Computed values

[rev-vdW-DF2] GeP (Cmc2₁): cell volume per atom = 22 Å3/atom; vs experimental value: GeP (C2/m): volume 20.75 Å³/atom (90 K, diffraction)
[DFT-r2SCAN] Na₂SSe (P6₃mc), -0.8% biaxial strain in the (10-10) plane: cell volume per atom = 23 Å3/atom
[WC] AsB₄P₃ (P3m1), +1.2% shear strain between [11-20] and [1-100]: computed electronic band gap = 0.7 eV
[DFT (LDA)] AlCOY (P6₃mc): computed electronic band gap = 1.3 eV
[revM06] C₆H₉FO₄ (P2₁2₁2₁), at 4 GPa: computed direct band gap = 7.975 eV
[SCAN+rVV10] C₄Te₆ (P2₁/c), at 2 GPa: cell volume per atom = 24 Å3/atom
[TASK] Zn2SnGeO6 (R3): computed electronic band gap = 2.9 eV
[DFT-HSE06] BaO₇Si₂Zn₂ (Cmcm), +1.5% shear strain between [100] and [001]: computed direct band gap = 5.417 eV, median energy of optical transitions = 13.42 eV
[MS0] Br₆KMo (R3̄m): electron band mass = 1.39 m_e
[MACE-MPA-0 (machine-learned potential)] Mg₆SrZn₄ (P6̄m2): formation energy from the elements = -0.1 eV per atom
[DFT-r2SCAN] HgV (P2₁/m), on the lattice of VAu: total magnetic moment per atom = 0.2 μB per atom
[DFT-PBEsol] Fe₃HoZn₂ (P6/mmm): total magnetic moment per atom = 1.5 μB per atom